According to LDA, trigonal LuScBi$_2$O$_6$ (No. 156) has a hole effective mass (harmonic mean over directions) of 0.500 m₀. At the GGA-PBE level, monoclinic CrInNa$_2$O$_4$ (No. 12) (-0.75% (001) biaxial strain) shows a length of lattice vector a of 10.93 Å, a lattice parameter b of 3.128 Å, a c lattice constant of 5.507 Å, a mass density of 4.945 g/cm3, a mean NN distance of 2.154 Å and a shortest Cr–neighbor distance in the first coordination shell of 2.063 Å. According to GGA-PBEsol, orthorhombic TaTiS$_4$ (No. 65) has a lowest zone-center optical phonon frequency (negative if imaginary) of 48.76 1/cm. At the SevenNet-0 (machine-learned potential) level, rhombohedral NbTaNa$_2$O$_6$ (No. 146) (remark: without LO-TO splitting) shows a highest phonon wavenumber at q = 0 (without LO–TO splitting) of 899 1/cm. According to GGA-PBE, a sheet of PbSeO3 (+1.5% biaxial strain in its plane) has a CBM depth below vacuum of 1.95 eV. According to rev-vdW-DF2, rhombohedral ZnPbSe$_2$ (No. 160) (constrained to the PbCdSe$_2$ lattice) has an electron band mass of 0.13 m₀. According to GGA-PBEsol, rhombohedral InGa$_2$N$_3$ (No. 146) has a volume of 12.7 Å3/atom. At the RPBE level, CaF2-type NiSi$_2$ shows a density of states N(E) averaged over approximately E$_F$ ± 0.2 eV of 0.303 states/eV per atom and an average electron speed at the Fermi level of 6.861 10⁵ m/s. At the r²SCAN level, Na3NbO8 (I-42m) (remark: doubtful) shows a hole effective mass (harmonic mean over directions) of 4.863 m₀. According to MACE-MPA-0 (machine-learned potential), tetragonal Mn$_2$CsP$_2$ (No. 139) has a volume of 21.5 Å3/atom. Experiment gives Mn2CsP2 (I4/mmm) a volume of 23.87 Å³/atom (diffraction). At the PET-OMAD-S (machine-learned potential) level, trigonal NbMo$_2$CN$_2$ (No. 156) shows a heat of formation of -0.64 eV atom⁻¹. According to CHGNet 0.3.0 (machine-learned potential), rhombohedral Hf$_2$CN (No. 166) ([100] axis strained uniaxially by +0.5%) has a strain-induced change in total energy of 0.246 meV atom⁻¹ and an applied uniaxial stress (σ > 0 for tension) of 1.216 GPa.